compound & space group & functional & remark & calculated band gap [eV] & observed \\
\hline
TmOCl & R$\bar{3}$m & r2SCAN+rVV10 & 4f levels left out & 4.97 & - \\
barium carbonate & C2/m & hybrid DFT (HSE06) & - & 6.03 & - \\
Sc$_4$BBrCl$_4$ & C2/m & hybrid DFT (HSE06) & - & 0.00 & - \\
C$_5$H$_6$N$_4$OS & C2/c & hybrid DFT (HSE06) & - & 3.32 & - \\
Ag$_3$Pd$_{12}$Sb & P4/mmm & DFT (r2SCAN) & - & 0.00 & - \\
Ni$_2$Ag$_2$AsO$_6$ & C2/m & hybrid DFT (HSE06) & - & 0.00 & - \\
V$_2$Te$_2$O$_9$ & Fdd2 & hybrid DFT (HSE06) & - & 3.59 & band gap = 2.0 eV (single crystal, absorption edge) \\
ZrAg$_2$Sr$_2$S$_5$ & C2/m & hybrid DFT (HSE06) & - & 1.16 & - \\